Computed values

Task: estimate the GGA-PBEsol result for PtCuAl [Imma].
Answer: density 10.99 g/cm³, mean distance to the nearest neighbour 2.516 Å, lattice constant a 4.562 Å, lattice constant b 5.343 Å, lattice constant c 7.085 Å and mean distance from the Pt site to its 6 nearest neighbours 2.553 Å

Task: estimate the r²SCAN result for ordered In0.5Al0.5As [P-6m2].
Answer: density 4.848 g/cm³, mean distance to the nearest neighbour 2.547 Å, lattice constant a 4.412 Å, lattice constant c 5.927 Å and mean distance from the As site to its 5 nearest neighbours 2.714 Å

Q: What does GGA-PBEsol give for YInAlN3 [I4mm]?
A: The density is 6.273 g/cm³, the mean distance to the nearest neighbour is 2.089 Å, the lattice constant a is 3.295 Å, the lattice constant c is 13.29 Å and the mean distance from the In site to its first shell of neighbours is 2.119 Å.

Task: estimate the GGA-PBEsol result for Si7C [P-43m].
Answer: density 2.519 g/cm³, mean distance to the nearest neighbour 2.122 Å, lattice constant a 5.161 Å and mean distance from the Si site to its first shell of neighbours 2.243 Å

Task: estimate the GGA-PBE result for CaTiO3 [P4mm].
Answer: density 3.544 g/cm³, mean distance to the nearest neighbour 1.963 Å, lattice constant a 3.775 Å, lattice constant c 4.470 Å and mean distance from the Ca site to its 12 nearest neighbours 2.810 Å
Experiment gives CaTiO3 (Pnma) a density of 4.1 g/cm³ (293 K).

Task: estimate the GGA-PBEsol result for Sn3S2Se [P-3m1].
Answer: density 5.660 g/cm³, mean distance to the nearest neighbour 2.894 Å, lattice constant a 4.103 Å, lattice constant c 20.09 Å and mean distance from the Sn site to its 6 nearest neighbours 2.901 Å

Q: What does GGA-PBE give for HfTaNbC3 [P-3m1] (P-3m1 order with 33% unlike pairs)?
A: The density is 11.62 g/cm³, the mean distance to the nearest neighbour is 2.253 Å, the lattice constant a is 3.202 Å and the lattice constant c is 15.72 Å.

Task: estimate the GGA-PBEsol result for K2NiF4-type Sr2RuO4.
Answer: density 6.048 g/cm³, mean distance to the nearest neighbour 2.103 Å, lattice constant a 3.833 Å, lattice constant c 12.72 Å and mean distance from the Sr site to its 7 nearest neighbours 2.654 Å
Experiment gives it a density of 5.911 g/cm³ (K2NiF4 type) and a = 3.872, c = 12.735 Å (300 K, neutron powder diffraction).

Q: What does GGA-PBEsol give for KYHf2O6 [I-42m]?
A: The density is 7.421 g/cm³ and the lattice constant a is 5.592 Å.

Task: estimate the GGA-PBEsol result for Hf2RuVO8 [Cmm2].
Answer: density 7.901 g/cm³, mean distance to the nearest neighbour 1.941 Å, lattice constant a 6.612 Å, lattice constant b 6.676 Å, lattice constant c 6.065 Å and mean distance from the Ru site to its 6 nearest neighbours 1.999 Å

Task: estimate the r²SCAN result for SrTl [Pm-3m] (remark: doubtful).
Answer: density 7.198 g/cm³, mean distance to the nearest neighbour 3.524 Å and mean distance from the Tl site to its 8 nearest neighbours 3.524 Å

Task: estimate the GGA-PBEsol result for K4PBr [R-3m].
Answer: density 1.871 g/cm³, mean distance to the nearest neighbour 3.200 Å, lattice constant a 5.566 Å, lattice constant c 26.52 Å and mean distance from the Br site to its 8 nearest neighbours 3.552 Å

Task: estimate the GGA-PBEsol result for InSc2N3 [P3m1].
Answer: density 4.667 g/cm³, mean distance to the nearest neighbour 2.100 Å, lattice constant a 3.471 Å, lattice constant c 8.416 Å and mean distance from the Sc site to its 4 nearest neighbours 2.101 Å

Task: estimate the GGA-PBEsol result for VRh3 [Pm-3m] (+2.4% [001] uniaxial strain).
Answer: density 11.08 g/cm³, mean distance to the nearest neighbour 2.644 Å, shortest distance from V to its first shell of neighbours 2.644 Å, longest distance from V to its first shell of neighbours 2.686 Å and mean transverse strain -0.678 %

Task: estimate the GGA-PBE result for CdIn [R-3m].
Answer: density 7.445 g/cm³, mean distance to the nearest neighbour 3.253 Å, lattice constant a 3.253 Å, lattice constant c 16.59 Å and shortest distance from In to another atom 3.253 Å

Q: What does GGA-PBEsol give for ScB4As5 [R3m]?
A: The density is 4.989 g/cm³, the mean distance to the nearest neighbour is 2.125 Å, the lattice constant a is 3.362 Å, the lattice constant c is 47.22 Å and the mean distance from the As site to its first shell of neighbours is 2.064 Å.

Q: What does GGA-PBE give for CdBeSeTe [P3m1]?
A: The density is 5.237 g/cm³, the mean distance to the nearest neighbour is 2.485 Å, the lattice constant a is 4.123 Å, the lattice constant c is 7.064 Å and the mean distance from the Be site to its 4 nearest neighbours is 2.451 Å.

Q: What does GGA-PBE give for Ag2Pb3 [P-3m1]?
A: The density is 10.01 g/cm³, the mean distance to the nearest neighbour is 3.072 Å, the lattice constant a is 4.987 Å, the lattice constant c is 6.448 Å and the mean distance from the Pb site to its first shell of neighbours is 3.316 Å.

Task: estimate the GGA-PBEsol result for In2GeSnO7 [Cm].
Answer: density 5.865 g/cm³, mean distance to the nearest neighbour 1.890 Å, lattice constant a 6.636 Å, lattice constant b 8.925 Å, lattice constant c 5.187 Å and β of the conventional cell 100.8 °

Q: What does GGA-PBEsol give for CaCuO2 [Cmcm]?
A: The density is 4.573 g/cm³, the mean distance to the nearest neighbour is 1.985 Å, the lattice constant a is 3.290 Å, the lattice constant b is 15.63 Å, the lattice constant c is 3.831 Å and the mean distance from the Ca site to its 7 nearest neighbours is 2.459 Å.

Task: estimate the PBE+D3(BJ) result for TaSe2 [P6_3/mmc].
Answer: density 8.974 g/cm³, mean distance to the nearest neighbour 2.594 Å, lattice constant a 3.425 Å, lattice constant c 12.34 Å and mean distance from the Se site to its 3 nearest neighbours 2.594 Å
When it is measured, the density is 8.66 g/cm³ (2H) and a = 3.437, c = 12.8 Å (powder XRD).

Q: What does GGA-PBE give for AgMnAsS3 [Cc] (remark: not the ground state)?
A: The density is 4.158 g/cm³, the mean distance to the nearest neighbour is 2.361 Å, the lattice constant a is 6.671 Å, the lattice constant b is 11.25 Å, the lattice constant c is 7.743 Å and the β of the conventional cell is 113.4 °.

Task: estimate the GGA-PBEsol result for ordered Ga0.25Sc0.5In0.25N [P4/mmm].
Answer: density 6.094 g/cm³, mean distance to the nearest neighbour 2.233 Å, lattice constant a 4.466 Å, lattice constant c 4.516 Å and mean distance from the Ga site to its 6 nearest neighbours 2.241 Å

Task: estimate the GGA-PBE result for NbNiSi [P4/nmm].
Answer: density 6.421 g/cm³ and mean distance to the nearest neighbour 2.440 Å